Simulation summary

Compound	Symmetry	System	observed	Theory	Cell volume per atom [A^3/atom]
tetragonal BaSnO2S	P4/mmm	-	-	SevenNet-l3i5 (machine-learned potential)	18.5
cubic SrTiO3	Pm-3m	+1.6% biaxial strain in the (001) plane	unstrained SrTiO3 (Pm-3m): volume = 11.91 Å³/atom (diffraction)	PET-OMAD-S (machine-learned potential)	12.0
KRbSn2O3	R-3m	-	-	LDA	20.8
trigonal NbWMo	P3m1	pressurized to 4 GPa	-	PBE	16.3